Relaxed structures from a DFT study of Ni on Ti's site in PbTiO3 (P4mm)

They can include metastable forms and reference structures, such as a clean host or a free molecule. Learned potentials proposed many of the starting structures, and made any amorphous part.

A periodic cell (NiO36Pb12Ti11, charge +1, atomic moments summing to 2.8 μB), relaxed in r2SCAN with forces of up to 0.16 eV/Å left:
60
Lattice="7.6846 -3.8423 4.4826 3.8423 7.6846 -4.4826 -3.8423 7.6846 4.4826" pbc="T T T"
Pb 3.871 7.705 -4.369
O 3.85 5.756 -2.793
Ti 5.762 5.78 -2.332
O 1.915 1.9 -0.656
O 1.949 5.759 -0.588
O 5.795 5.78 -0.576
O 1.961 9.613 -0.584
Pb 0.024 3.799 0.097
Pb 3.806 3.805 0.1
Pb 7.669 3.84 0.135
Pb 0.004 7.662 0.096
Pb 3.85 7.683 0.136
Pb 0.01 11.54 0.112
Pb 3.854 11.498 0.144
Pb 7.644 7.685 0.151
O 1.92 0.034 1.685
O 5.731 -0.005 1.702
O 0.045 1.916 1.679
O 3.778 1.914 1.664
O 7.656 1.917 1.723
O 1.917 3.788 1.662
O 5.735 3.832 1.693
O 9.606 3.844 1.696
O 0.002 5.748 1.665
O 3.835 5.754 1.659
O 7.681 5.764 1.706
O 1.93 7.664 1.683
O 5.743 7.681 1.72
O 0.004 9.585 1.654
O 3.843 9.59 1.696
O 1.933 11.526 1.688
Ni 1.919 1.915 2.032
Ti 9.602 1.916 2.13
Ti 1.919 5.728 2.134
Ti 9.623 5.756 2.142
Ti 1.906 9.596 2.138
Ti 5.731 1.918 2.16
Ti 5.745 5.739 2.16
Ti 5.749 9.592 2.215
O 5.744 -1.91 3.915
O 1.933 1.938 3.857
O 5.697 1.929 3.912
O -1.892 5.747 3.884
O 1.93 5.719 3.889
O 5.718 5.728 3.917
O 1.903 9.594 3.9
O 5.734 9.588 3.968
Pb 3.784 3.802 4.619
Pb -0.036 7.704 4.59
Pb 3.804 7.69 4.606
O 5.749 -0.011 6.147
O 5.737 3.817 6.126
O -0.007 5.745 6.146
O 3.809 5.736 6.143
O 3.814 1.903 6.198
O 1.896 3.821 6.207
O 5.749 7.68 6.158
Ti 5.773 1.904 6.606
Ti 1.899 5.767 6.637
Ti 5.752 5.753 6.557

A periodic cell (NiO36Pb12Ti11, charge +1, atomic moments summing to 4.6 μB), relaxed in r2SCAN with forces of up to 0.13 eV/Å left:
60
Lattice="7.6846 -3.8423 4.4826 3.8423 7.6846 -4.4826 -3.8423 7.6846 4.4826" pbc="T T T"
Pb 3.873 7.717 -4.334
O 3.84 5.745 -2.808
Ti 5.757 5.769 -2.34
O 1.928 1.907 -0.648
O 1.944 5.759 -0.603
O 5.784 5.774 -0.579
O 1.948 9.598 -0.576
Pb 0.026 3.799 0.141
Pb 3.798 3.797 0.149
Pb 7.667 3.843 0.135
Pb 0.003 7.658 0.098
Pb 3.834 7.668 0.133
Pb 0.004 11.532 0.103
Pb 3.832 11.515 0.137
Pb 7.668 7.674 0.156
O 0 9.588 1.647
O 1.916 -0.013 1.67
O 5.743 -0.014 1.699
O -0.01 1.914 1.665
O 3.836 1.912 1.653
O 7.66 1.91 1.693
O 1.913 3.837 1.655
O 5.749 3.837 1.699
O 9.586 3.836 1.692
O -0.008 5.756 1.672
O 3.837 5.763 1.666
O 7.675 5.765 1.69
O 1.923 7.669 1.672
O 5.749 7.685 1.712
O 3.842 9.592 1.688
O 1.923 11.519 1.668
Ni 1.92 1.914 2.136
Ti 9.601 1.91 2.117
Ti 1.911 5.739 2.139
Ti 9.619 5.752 2.146
Ti 1.909 9.595 2.12
Ti 5.743 1.912 2.157
Ti 5.746 5.751 2.152
Ti 5.749 9.598 2.198
O 5.744 -1.92 3.902
O 1.948 1.934 3.883
O 5.729 1.92 3.916
O 1.927 5.726 3.899
O 5.727 5.734 3.911
O -1.897 5.754 3.888
O 1.901 9.599 3.884
O 5.74 9.6 3.955
Pb 3.817 3.818 4.618
Pb -0.042 7.712 4.624
Pb 3.8 7.684 4.599
O 5.739 3.824 6.131
O -0.006 5.735 6.144
O 3.818 5.736 6.137
O 5.74 7.674 6.145
O 5.74 -0.007 6.16
O 3.817 1.908 6.19
O 1.902 3.82 6.19
Ti 5.763 1.912 6.611
Ti 1.905 5.755 6.622
Ti 5.759 5.756 6.564

A periodic cell (NiO36Pb12Ti11, charge +3, atomic moments summing to 1 μB), relaxed in r2SCAN with forces of up to 0.18 eV/Å left:
60
Lattice="7.6846 -3.8423 4.4826 3.8423 7.6846 -4.4826 -3.8423 7.6846 4.4826" pbc="T T T"
Pb 3.843 7.701 -4.369
O 3.905 5.698 -2.988
Ti 5.692 5.755 -2.291
O 2.272 2.217 -0.746
O 2.308 5.382 -0.699
O 2.185 9.801 -0.662
O 5.418 5.418 -0.56
Pb 0.096 11.517 -0.098
Pb 0.12 3.781 -0.04
Pb -0.023 7.666 0.056
Pb 3.843 7.805 0.106
Pb 7.673 3.826 0.17
Pb 7.672 7.675 0.176
Pb 3.86 11.509 0.263
Pb 3.804 3.813 0.351
O 0.04 1.935 1.527
O 0.068 5.7 1.493
O 0.048 9.64 1.458
O 1.975 11.519 1.531
O 1.934 3.787 1.581
O 5.666 0.005 1.747
O 5.691 3.812 1.73
O 9.686 3.807 1.737
O 7.667 5.743 1.729
O 5.697 7.68 1.732
O 7.67 1.889 1.788
O 3.739 1.972 1.79
O 3.788 5.679 1.768
O 1.897 7.69 1.82
O 3.789 9.632 1.819
O 1.879 0.014 1.912
Ti 9.703 1.831 2.039
Ni 1.857 1.97 2.067
Ti 9.697 5.781 2.061
Ti 5.759 1.897 2.249
Ti 1.86 5.774 2.182
Ti 5.733 5.762 2.199
Ti 1.83 9.642 2.159
Ti 5.739 9.602 2.231
O -1.532 5.432 3.772
O 1.663 5.553 3.932
O 1.505 9.931 3.903
O 5.743 -1.986 3.961
O 5.733 1.95 3.998
O 1.44 2.354 3.95
O 5.735 5.715 3.951
O 5.742 9.644 3.982
Pb 3.718 3.78 4.582
Pb 3.812 7.671 4.644
Pb -0.095 7.722 4.689
O 5.744 -0.023 6.015
O 5.758 7.674 5.955
O 3.838 1.898 6.231
O 1.877 3.841 6.234
O 5.868 3.827 6.212
O -0.048 5.676 6.222
O 3.831 5.777 6.216
Ti 5.853 1.859 6.505
Ti 5.833 5.783 6.48
Ti 1.911 5.758 6.689

A periodic cell (NiO36Pb12Ti11, charge +3, atomic moments summing to 2.9 μB), relaxed in r2SCAN with forces of up to 0.17 eV/Å left:
60
Lattice="7.6846 -3.8423 4.4826 3.8423 7.6846 -4.4826 -3.8423 7.6846 4.4826" pbc="T T T"
Pb 3.876 7.693 -4.358
O 3.886 5.673 -3.008
Ti 5.666 5.726 -2.293
O 2.3 2.26 -0.751
O 2.308 5.423 -0.718
O 2.261 9.853 -0.687
O 5.368 5.398 -0.547
Pb 0.099 11.511 -0.113
Pb 0.145 3.786 -0.04
Pb -0.023 7.655 0.047
Pb 7.668 3.836 0.162
Pb 3.798 7.691 0.163
Pb 7.681 7.667 0.177
Pb 3.841 11.537 0.302
Pb 3.799 3.817 0.354
O 0.048 9.628 1.448
O 0.041 1.932 1.479
O 0.045 5.733 1.503
O 1.952 11.503 1.529
O 1.933 3.879 1.565
O 3.765 1.982 1.748
O 5.695 3.826 1.727
O 9.686 3.81 1.732
O 7.676 5.752 1.74
O 5.703 7.681 1.738
O 5.659 -0.005 1.754
O 7.662 1.89 1.764
O 3.799 5.716 1.776
O 1.913 7.688 1.792
O 3.8 9.651 1.788
O 1.889 -0.076 1.879
Ti 9.691 1.845 2.022
Ti 9.723 5.788 2.039
Ti 5.743 1.9 2.231
Ni 1.848 1.978 2.216
Ti 1.842 5.744 2.192
Ti 5.745 5.759 2.205
Ti 1.832 9.631 2.152
Ti 5.741 9.599 2.235
O -1.552 5.433 3.781
O 1.46 2.315 3.934
O 1.608 5.519 3.944
O 1.527 9.918 3.891
O 5.732 -1.983 3.96
O 5.722 1.965 3.983
O 5.731 5.697 3.961
O 5.727 9.642 3.985
Pb 3.819 3.828 4.648
Pb 3.797 7.677 4.65
Pb -0.119 7.726 4.713
O 5.746 7.672 5.943
O 5.754 -0.012 6.005
O 3.84 1.895 6.237
O 1.884 3.829 6.219
O 5.837 3.838 6.194
O -0.05 5.646 6.247
O 3.832 5.772 6.217
Ti 5.849 1.857 6.512
Ti 5.851 5.81 6.48
Ti 1.904 5.755 6.692

A periodic cell (NiO36Pb12Ti11, charge -3, atomic moments summing to 1.1 μB), relaxed in r2SCAN with forces of up to 0.19 eV/Å left:
60
Lattice="7.6846 -3.8423 4.4826 3.8423 7.6846 -4.4826 -3.8423 7.6846 4.4826" pbc="T T T"
Pb 3.852 7.729 -4.348
O 3.802 5.746 -2.842
Ti 5.744 5.754 -2.373
O 1.898 1.927 -0.675
O 1.881 5.746 -0.633
O 5.731 5.769 -0.601
O 1.907 9.601 -0.607
Pb 3.895 7.763 0.03
Pb 7.578 7.752 0.035
Pb 3.871 11.469 0.037
Pb 7.665 3.844 0.071
Pb -0.019 7.67 0.081
Pb -0.033 11.563 0.056
Pb 0.02 3.784 0.156
Pb 3.749 3.798 0.16
O 7.655 1.916 1.618
O 9.549 3.834 1.646
O -0.027 5.776 1.65
O 7.645 5.755 1.644
O 1.876 7.689 1.636
O -0.037 9.612 1.606
O 1.883 11.527 1.626
O 1.879 -0.058 1.663
O 5.746 0.008 1.659
O -0.09 1.909 1.66
O 3.862 1.923 1.688
O 5.75 3.839 1.669
O 1.882 3.899 1.674
O 3.816 5.767 1.684
O 5.735 7.654 1.676
O 3.78 9.602 1.668
Ti 5.729 9.612 2.029
Ni 1.879 1.917 2.148
Ti 5.723 1.918 2.124
Ti 9.571 1.913 2.092
Ti 1.9 5.776 2.123
Ti 5.737 5.758 2.121
Ti 9.569 5.778 2.102
Ti 1.871 9.611 2.095
O 5.718 9.602 3.823
O 5.739 -1.926 3.879
O 5.732 1.92 3.895
O -1.941 5.775 3.872
O 1.886 5.761 3.895
O 5.749 5.77 3.89
O 1.878 9.612 3.865
O 1.89 1.91 4.154
Pb 3.712 3.753 4.502
Pb 3.8 7.703 4.538
Pb -0.1 7.734 4.638
O 5.736 3.838 6.114
O 3.805 5.769 6.114
O 5.722 7.695 6.082
O 5.72 0.004 6.159
O 3.834 1.923 6.152
O 1.89 3.87 6.151
O -0.026 5.755 6.159
Ti 5.716 5.751 6.52
Ti 5.739 1.93 6.588
Ti 1.898 5.772 6.595

A periodic cell (NiO69Pb23Ti22, charge -2, atomic moments summing to 2 μB), relaxed in r2SCAN with forces of up to 0.14 eV/Å left:
115
Lattice="-11.5269 3.8423 0 0 -11.5269 4.4826 -3.8423 7.6846 8.9651" pbc="T T T"
Pb -11.485 3.885 0.184
O -3.845 -1.94 1.677
O -9.603 -0.011 1.671
O -5.755 -0.011 1.677
O -1.944 -0.014 1.704
O -11.533 1.892 1.706
O -7.672 1.894 1.702
O -3.844 1.907 1.67
O -9.606 3.774 1.715
Ti -9.607 -1.919 2.13
Ti -5.764 -1.925 2.133
Ti -1.923 -1.927 2.141
Ti -5.753 1.918 2.142
Ti -9.601 1.926 2.159
Ti -1.915 1.922 2.159
O -9.61 -5.765 3.862
O -5.76 -5.764 3.885
O -1.929 -5.763 3.896
O -9.607 -1.915 3.885
O -5.761 -1.919 3.889
O -1.936 -1.938 3.897
O -9.603 1.933 3.926
O -5.746 1.907 3.899
O -1.909 1.922 3.927
O -9.6 5.766 4.155
Pb -11.42 3.951 4.529
Pb -7.779 3.951 4.532
Pb -3.846 -7.684 4.602
Pb -3.855 -3.839 4.594
Pb -11.529 0.01 4.596
Pb -7.684 0.01 4.594
Pb -3.825 0.005 4.585
Pb -3.841 3.851 4.589
Pb -7.732 -7.64 4.666
Pb -11.487 -3.885 4.668
Pb -7.733 -3.882 4.666
O -5.742 -7.691 6.19
O -1.946 -7.676 6.186
O -11.595 -5.768 6.195
O -7.622 -5.76 6.198
O -3.843 -5.75 6.153
O -9.609 -3.774 6.193
O -5.744 -3.825 6.186
O -1.931 -3.829 6.159
O -11.541 -1.894 6.183
O -7.675 -1.894 6.182
O -3.837 -1.903 6.156
O -9.608 0.004 6.151
O -5.753 0.01 6.152
O -11.524 1.922 6.168
O -7.687 1.921 6.163
O -3.847 1.928 6.154
O -9.606 3.832 6.196
O -13.45 3.853 6.166
O -5.755 3.854 6.165
O -11.539 5.768 6.197
O -7.668 5.769 6.2
O -13.45 7.685 6.162
Ni -9.611 -5.763 6.646
Ti -5.775 -5.759 6.639
Ti -1.931 -5.753 6.623
Ti -9.606 -1.925 6.634
Ti -5.758 -1.908 6.62
Ti -1.907 -1.9 6.605
Ti -9.604 1.914 6.614
Ti -5.777 1.941 6.599
Ti -13.456 5.769 6.614
Ti -9.602 5.767 6.59
Ti -5.75 5.769 6.624
O -5.775 -5.756 8.407
O -13.463 -1.9 8.38
O -9.606 -1.926 8.402
O -5.749 -1.895 8.376
O -13.443 1.935 8.367
O -9.606 1.91 8.376
O -5.77 1.928 8.36
O -13.463 5.765 8.376
O -9.607 5.759 8.36
O -5.751 5.754 8.383
O -13.441 9.588 8.365
Pb -11.435 -3.929 9.019
Pb -7.796 -3.945 9.01
Pb -3.865 -3.841 9.07
Pb -11.528 -0.015 9.068
Pb -7.686 -0.014 9.07
Pb -3.851 0.005 9.066
Pb -7.687 3.844 9.058
Pb -11.521 3.85 9.057
Pb -3.841 3.852 9.077
Pb -11.522 7.69 9.069
Pb -7.678 7.678 9.068
O -3.833 -5.76 10.639
O -5.76 -3.843 10.65
O -11.522 -1.913 10.646
O -3.847 -1.915 10.632
O -13.449 0.003 10.632
O -9.608 0.008 10.642
O -5.767 0.001 10.64
O -11.529 1.926 10.633
O -7.687 1.921 10.642
O -3.848 1.92 10.645
O -13.449 3.845 10.629
O -9.608 3.838 10.636
O -5.774 3.832 10.643
O -11.527 5.76 10.64
O -9.606 -3.823 10.683
O -7.692 -1.91 10.652
Ti -13.434 -1.93 11.09
Ti -9.608 -1.909 11.112
Ti -5.781 -1.935 11.092
Ti -13.452 1.922 11.07
Ti -9.61 1.923 11.095
Ti -5.766 1.917 11.106
O -5.78 -1.931 12.848
O -9.605 -1.915 12.871

A periodic cell (NiO69Pb23Ti22), relaxed in r2SCAN:
115
Lattice="-11.5269 3.8423 0 0 -11.5269 4.4826 -3.8423 7.6846 8.9651" pbc="T T T"
Pb -11.51 3.857 0.095
O -3.843 -1.92 1.673
O -9.611 0.01 1.689
O -5.768 0.002 1.672
O -1.911 0.003 1.67
O -11.525 1.93 1.666
O -7.695 1.931 1.675
O -3.832 1.924 1.683
O -9.608 3.892 1.681
Ti -9.609 -1.922 2.134
Ti -5.767 -1.922 2.126
Ti -1.923 -1.924 2.122
Ti -9.61 1.932 2.128
Ti -5.764 1.921 2.124
Ti -1.91 1.919 2.125
O -9.596 5.778 3.734
O -9.607 -5.772 3.884
O -5.771 -5.771 3.887
O -1.928 -5.768 3.882
O -9.611 -1.936 3.893
O -5.763 -1.923 3.884
O -1.922 -1.929 3.876
O -9.609 1.922 3.88
O -5.767 1.915 3.877
O -1.915 1.919 3.877
Pb -11.486 3.885 4.519
Pb -7.732 3.888 4.516
Pb -7.708 -7.674 4.581
Pb -3.846 -7.689 4.572
Pb -11.517 -3.863 4.581
Pb -7.704 -3.86 4.583
Pb -3.847 -3.844 4.577
Pb -11.532 -0.004 4.577
Pb -7.685 0 4.577
Pb -3.842 0 4.575
Pb -3.843 3.845 4.578
O -5.774 -7.683 6.148
O -1.918 -3.845 6.146
O -3.842 -1.923 6.145
O -5.772 0.001 6.145
O -11.522 1.921 6.135
O -7.694 1.922 6.138
O -3.845 1.923 6.147
O -13.446 3.847 6.136
O -5.768 3.849 6.139
O -9.608 3.856 6.135
O -11.513 5.763 6.135
O -7.705 5.764 6.134
O -13.447 7.68 6.145
O -1.913 -7.695 6.15
O -11.475 -5.766 6.162
O -7.738 -5.765 6.162
O -3.856 -5.77 6.16
O -9.608 -3.9 6.157
O -5.773 -3.851 6.153
O -11.526 -1.937 6.15
O -7.694 -1.935 6.153
O -9.609 -0.014 6.163
Ni -9.606 -5.764 6.415
Ti -5.779 -5.766 6.604
Ti -1.926 -5.765 6.603
Ti -9.61 -1.932 6.603
Ti -5.763 -1.919 6.598
Ti -1.911 -1.912 6.592
Ti -9.607 1.924 6.595
Ti -5.775 1.934 6.592
Ti -13.445 5.765 6.594
Ti -9.608 5.763 6.641
Ti -5.77 5.765 6.595
O -5.775 -5.765 8.357
O -13.449 -1.918 8.355
O -9.608 -1.931 8.356
O -5.757 -1.914 8.353
O -13.442 1.929 8.35
O -9.61 1.932 8.353
O -5.77 1.93 8.352
O -13.439 5.765 8.354
O -9.61 5.765 8.392
O -5.778 5.758 8.355
O -13.441 9.603 8.36
Pb -11.484 -3.888 8.997
Pb -7.741 -3.893 8.99
Pb -3.846 0.003 9.05
Pb -3.848 -3.839 9.055
Pb -11.531 -0.002 9.056
Pb -7.684 -0.003 9.056
Pb -11.535 3.837 9.063
Pb -7.681 3.834 9.063
Pb -3.844 3.844 9.052
Pb -11.536 7.69 9.065
Pb -7.679 7.688 9.062
O -3.842 -5.766 10.628
O -9.609 -3.86 10.617
O -5.764 -3.848 10.624
O -11.523 -1.922 10.623
O -7.692 -1.92 10.629
O -3.845 -1.924 10.63
O -13.447 -0.001 10.631
O -9.607 -0.001 10.632
O -5.766 -0.005 10.628
O -11.532 1.921 10.639
O -7.686 1.92 10.64
O -3.841 1.921 10.633
O -13.453 3.84 10.64
O -9.608 3.839 10.64
O -5.759 3.84 10.634
O -11.533 5.764 10.64
Ti -13.439 -1.931 11.079
Ti -9.607 -1.927 11.08
Ti -5.778 -1.935 11.079
Ti -13.453 1.918 11.084
Ti -9.609 1.918 11.092
Ti -5.763 1.915 11.09
O -9.603 -1.937 12.84
O -5.768 -1.932 12.842

A periodic cell (NiO69Pb23Ti22, charge +2), relaxed in r2SCAN:
115
Lattice="-11.5269 3.8423 0 0 -11.5269 4.4826 -3.8423 7.6846 8.9651" pbc="T T T"
Pb -11.472 3.901 0.182
O -3.817 -1.904 1.714
O -9.617 0.017 1.723
O -5.763 0.014 1.701
O -1.887 0.03 1.728
O -7.691 1.927 1.716
O -3.826 1.936 1.735
O -11.502 1.958 1.71
O -9.565 3.937 1.782
Ti -9.608 -1.91 2.147
Ti -5.745 -1.906 2.148
Ti -1.9 -1.906 2.164
Ti -5.76 1.935 2.168
Ti -1.902 1.934 2.195
Ti -9.6 1.952 2.19
O -9.632 -5.809 3.837
O -5.741 -5.805 3.889
O -1.919 -5.778 3.897
O -9.643 -1.931 3.903
O -5.725 -1.891 3.905
O -1.884 -1.893 3.926
O -9.615 1.923 3.942
O -5.756 1.913 3.925
O -1.943 1.941 3.951
Pb -7.7 -3.87 4.425
Pb -7.702 3.892 4.548
Pb -7.715 -7.688 4.593
Pb -3.847 -7.675 4.633
Pb -11.527 -3.871 4.599
Pb -3.801 -3.856 4.569
Pb -11.51 -0.027 4.622
Pb -7.681 0.025 4.564
Pb -3.861 -0.023 4.62
Pb -11.553 3.806 4.613
Pb -3.823 3.806 4.61
O -7.723 -5.734 6.019
O -9.559 -3.892 6.018
O -5.783 -3.856 5.995
O -7.688 -1.951 6
O -7.704 5.803 6.123
O -5.787 -7.659 6.222
O -1.919 -7.688 6.192
O -3.861 -5.744 6.224
O -1.89 -3.853 6.183
O -11.494 -1.963 6.226
O -3.858 -1.953 6.24
O -9.582 -0.032 6.223
O -5.787 -0.03 6.225
O -11.514 1.934 6.165
O -7.686 1.929 6.165
O -3.851 1.924 6.163
O -13.433 3.837 6.176
O -9.589 3.87 6.174
O -5.786 3.865 6.155
O -11.506 5.795 6.175
O -13.473 7.685 6.162
O -11.428 -5.714 6.275
Ni -9.528 -5.691 6.45
Ti -5.821 -1.991 6.536
Ti -1.908 -5.773 6.649
Ti -5.809 -5.718 6.561
Ti -9.55 -1.978 6.561
Ti -1.919 -1.935 6.638
Ti -9.588 1.913 6.626
Ti -5.782 1.913 6.619
Ti -5.744 5.746 6.643
Ti -13.451 5.769 6.617
Ti -9.624 5.741 6.685
O -9.22 -5.377 8.204
O -6.015 -5.504 8.316
O -6.092 -2.26 8.294
O -9.341 -2.184 8.318
O -13.436 -1.93 8.401
O -13.404 1.893 8.398
O -9.595 1.929 8.382
O -5.762 1.936 8.376
O -13.476 5.749 8.376
O -9.597 5.771 8.436
O -5.759 5.763 8.394
O -13.442 9.629 8.357
Pb -11.469 -3.869 9.016
Pb -3.86 -3.865 9.027
Pb -7.678 -0.009 9.04
Pb -11.535 0.013 9.067
Pb -3.812 0.045 9.073
Pb -11.511 3.845 9.089
Pb -7.66 3.845 9.094
Pb -3.83 3.872 9.086
Pb -11.533 7.703 9.111
Pb -7.66 7.709 9.112
Pb -7.692 -3.858 9.193
O -3.86 -5.731 10.64
O -9.554 -3.865 10.594
O -5.833 -3.855 10.599
O -11.498 -1.961 10.634
O -7.683 -1.988 10.608
O -3.868 -1.973 10.602
O -13.42 -0.02 10.595
O -9.57 -0.03 10.626
O -5.778 -0.032 10.628
O -11.513 1.898 10.637
O -7.669 1.916 10.644
O -3.844 1.896 10.623
O -13.465 3.831 10.63
O -9.593 3.839 10.681
O -5.738 3.849 10.685
O -11.532 5.762 10.682
Ti -13.455 1.897 11.047
Ti -13.44 -1.93 11.081
Ti -9.615 -1.91 11.118
Ti -5.747 -1.915 11.116
Ti -9.583 1.913 11.096
Ti -5.76 1.92 11.105
O -9.592 -1.928 12.871
O -5.739 -1.927 12.871

A periodic cell (NiO69Pb23Ti22, charge +4), relaxed in r2SCAN with forces of up to 0.12 eV/Å left:
115
Lattice="-11.5269 3.8423 0 0 -11.5269 4.4826 -3.8423 7.6846 8.9651" pbc="T T T"
Pb -11.54 3.798 0.123
O -1.884 0.031 1.737
O -11.516 1.938 1.692
O -7.697 1.965 1.7
O -3.826 1.972 1.731
O -3.853 -1.92 1.777
O -9.583 -0.006 1.763
O -5.792 -0.009 1.776
O -9.633 3.964 1.756
Ti -9.537 -1.971 2.056
Ti -5.823 -1.977 2.063
Ti -1.859 1.979 2.064
Ti -1.93 -1.921 2.173
Ti -9.598 1.942 2.169
Ti -5.773 1.921 2.155
O -9.252 -5.461 3.752
O -6.125 -5.441 3.82
O -9.259 -2.264 3.812
O -6.092 -2.256 3.824
O -1.663 2.19 3.815
O -1.96 -5.735 3.928
O -1.887 -1.969 3.932
O -9.6 1.934 3.922
O -5.801 1.961 3.913
Pb -11.462 -3.878 4.369
Pb -7.684 -0.026 4.535
Pb -11.552 0.068 4.529
Pb -11.485 3.913 4.519
Pb -3.856 -7.736 4.571
Pb -7.734 -7.606 4.636
Pb -3.849 -3.87 4.566
Pb -3.827 0.003 4.611
Pb -7.654 3.831 4.564
Pb -3.803 3.863 4.55
Pb -7.669 -3.872 4.738
O -11.476 -1.981 5.94
O -1.906 -7.698 5.953
O -11.464 -5.709 5.986
O -9.595 -3.892 5.982
O -5.799 -3.87 6.139
O -3.857 -1.951 6.094
O -5.769 -0.034 6.099
O -11.515 1.915 6.142
O -7.681 1.928 6.097
O -3.828 1.929 6.103
O -13.438 3.858 6.114
O -9.611 3.881 6.149
O -5.778 3.855 6.147
O -11.506 5.813 6.115
O -7.689 5.81 6.134
O -13.388 7.696 6.101
O -5.813 -7.641 6.167
O -3.826 -5.776 6.23
O -7.779 -5.675 6.218
O -1.869 -3.887 6.165
O -7.701 -2.022 6.174
O -9.586 -0.051 6.172
Ni -9.67 -5.681 6.449
Ti -1.834 -5.838 6.477
Ti -9.659 -1.934 6.558
Ti -5.751 -1.918 6.617
Ti -1.909 -1.943 6.571
Ti -9.594 1.921 6.568
Ti -5.779 1.941 6.564
Ti -13.458 5.765 6.604
Ti -9.558 5.772 6.647
Ti -5.751 5.785 6.588
Ti -5.712 -5.78 6.675
O -9.992 -5.325 8.197
O -13.069 -2.274 8.233
O -9.872 -2.142 8.306
O -13.477 1.904 8.325
O -9.552 1.91 8.319
O -5.793 1.901 8.324
O -5.744 5.808 8.348
O -5.737 -5.762 8.421
O -5.708 -1.928 8.367
O -13.484 5.806 8.352
O -9.551 5.811 8.395
O -13.452 9.625 8.401
Pb -11.517 3.851 8.869
Pb -7.738 -3.84 9.001
Pb -11.518 -0.034 8.986
Pb -3.88 0.029 9.033
Pb -7.635 3.845 9.047
Pb -3.855 -3.786 9.089
Pb -7.668 0.066 9.107
Pb -3.83 3.844 9.111
Pb -7.681 7.686 9.119
Pb -11.537 7.753 9.059
Pb -11.519 -3.836 9.187
O -11.511 1.956 10.415
O -13.421 3.851 10.449
O -9.617 3.844 10.475
O -11.522 5.747 10.466
O -3.798 -5.769 10.626
O -9.649 -3.843 10.567
O -5.73 -3.829 10.6
O -11.521 -1.989 10.592
O -7.711 -1.942 10.614
O -13.381 0.007 10.644
O -3.812 -1.905 10.681
O -9.648 0.015 10.676
O -5.789 0.004 10.651
O -7.716 1.929 10.683
O -3.82 1.896 10.722
O -5.747 3.844 10.665
Ti -13.376 1.984 10.967
Ti -9.68 1.993 11.016
Ti -13.45 -1.878 11.126
Ti -9.59 -1.882 11.112
Ti -5.776 -1.934 11.088
Ti -5.764 1.929 11.138
O -5.824 -1.955 12.849
O -9.587 -1.937 12.866

A periodic cell (NiO69Pb23Ti22, charge -4), relaxed in r2SCAN:
115
Lattice="-11.5269 3.8423 0 0 -11.5269 4.4826 -3.8423 7.6846 8.9651" pbc="T T T"
Pb -11.48 3.927 0.173
O -9.593 -0.017 1.625
O -9.607 3.687 1.556
O -3.856 -1.967 1.662
O -5.749 -0.031 1.655
O -1.967 -0.048 1.722
O -11.537 1.868 1.741
O -7.665 1.878 1.737
O -3.851 1.878 1.653
Ti -9.604 -1.924 2.11
Ti -5.765 -1.936 2.136
Ti -1.927 -1.949 2.14
Ti -5.749 1.899 2.145
Ti -9.598 1.873 2.166
Ti -1.938 1.9 2.18
Ni -9.606 4.92 2.931
O -9.601 -5.753 3.818
O -5.729 -5.777 3.87
O -1.944 -5.752 3.889
O -1.963 -1.986 3.895
O -9.598 -1.862 3.857
O -5.746 -1.916 3.887
O -5.714 1.85 3.903
O -9.599 1.788 3.951
O -1.897 1.887 3.963
O -9.606 6.04 4.392
Pb -11.441 3.855 4.483
Pb -7.771 3.857 4.479
Pb -3.829 -7.696 4.61
Pb -3.86 -3.848 4.616
Pb -11.537 -0.024 4.624
Pb -7.682 -0.026 4.622
Pb -3.815 -0.019 4.626
Pb -3.846 3.826 4.628
Pb -7.727 -7.599 4.663
Pb -11.417 -3.966 4.749
Pb -7.801 -3.967 4.757
O -5.707 -7.718 6.232
O -1.971 -7.683 6.241
O -11.676 -5.796 6.156
O -7.538 -5.792 6.169
O -3.835 -5.762 6.153
O -5.732 -3.831 6.244
O -1.962 -3.849 6.182
O -9.608 -3.68 6.177
O -11.553 -1.874 6.249
O -3.839 -1.941 6.18
O -9.608 -0.004 6.173
O -5.712 -0.013 6.173
O -11.54 1.853 6.25
O -7.671 1.852 6.239
O -3.839 1.904 6.16
O -9.603 3.796 6.151
O -11.558 5.74 6.215
O -7.645 5.737 6.218
O -13.476 7.672 6.186
O -7.662 -1.87 6.253
O -13.505 3.816 6.288
O -5.683 3.823 6.274
Ti -9.602 5.76 6.533
Ti -9.606 1.904 6.627
Ti -5.77 1.919 6.637
Ti -13.446 5.746 6.628
Ti -5.758 5.746 6.642
Ti -5.749 -5.777 6.674
Ti -1.934 -5.763 6.657
Ti -9.606 -1.911 6.693
Ti -5.753 -1.921 6.661
Ti -1.913 -1.923 6.668
O -9.61 5.702 8.341
O -13.498 -1.885 8.415
O -5.724 -1.875 8.42
O -13.461 1.892 8.434
O -9.603 1.929 8.389
O -5.747 1.886 8.398
O -5.767 5.741 8.408
O -13.447 5.785 8.395
O -13.445 9.546 8.357
O -5.782 -5.776 8.457
O -9.611 -1.958 8.476
Pb -11.423 -3.957 8.989
Pb -7.787 -3.959 9
Pb -11.495 3.869 9.036
Pb -7.696 3.852 9.042
Pb -11.497 7.683 9.04
Pb -3.874 -3.862 9.09
Pb -11.53 -0.032 9.084
Pb -7.679 -0.02 9.083
Pb -3.853 0.001 9.059
Pb -3.845 3.857 9.056
Pb -7.681 7.656 9.056
O -3.836 -5.755 10.644
O -3.847 -1.904 10.634
O -13.452 -0.004 10.633
O -9.606 0.011 10.635
O -5.761 0.004 10.638
O -11.52 1.92 10.619
O -7.685 1.913 10.631
O -3.842 1.929 10.644
O -9.612 3.833 10.623
O -5.777 3.818 10.622
O -13.439 3.852 10.612
O -11.518 5.762 10.619
O -5.743 -3.847 10.695
O -11.523 -1.897 10.679
O -7.687 -1.885 10.674
O -9.603 -3.803 10.81
Ti -13.448 1.921 11.027
Ti -13.43 -1.951 11.087
Ti -9.606 -1.915 11.132
Ti -5.786 -1.944 11.093
Ti -9.602 1.918 11.085
Ti -5.762 1.912 11.103
O -5.811 -1.935 12.847
O -9.59 -1.891 12.896
